Benchmark for Cs3AsO4 (Pnma)

### Volume
| source | value | notes |
|---|---|---|
| r2SCAN | 23.54 Å³/atom | calculated |
| r2SCAN+rVV10 | 22.85 Å³/atom | calculated |
| measured | 23.30 Å³/atom | diffraction |